ordered In0.5Ga0.5P in P3m1, no. 156 by MS2 => average volume per atom 23.1 Å3/atom
Nb4C3Si MAX phase, uniaxial [0001] strain of -1% by r²SCAN => average volume per atom 12.5 Å3/atom
stannite-type CZTSe by PET-MAD-S 1.6 (machine-learned potential) => average volume per atom 23.2 Å3/atom [experiment: volume = 22.93 Å³/atom (diffraction)]
FeCo2Sn3 in Cmmm, no. 65, uniaxial [100] strain of +1% by GGA-PBEsol => average volume per atom 16.7 Å3/atom
AgCuO in Cmcm, no. 63 by GGA-PBE => average volume per atom 14.4 Å3/atom
Hg3S2Se in P3m1, no. 156 by rSCAN => average volume per atom 27.3 Å3/atom
diamond-cubic germanium in Fd-3m, no. 227 by Tersoff (force field) => average volume per atom 22.6 Å3/atom [experiment: volume = 22.64 Å³/atom (298 K, diffraction)]
Heusler TaRu2Al, under 5 GPa by PET-OMat-S (machine-learned potential) => average volume per atom 14.5 Å3/atom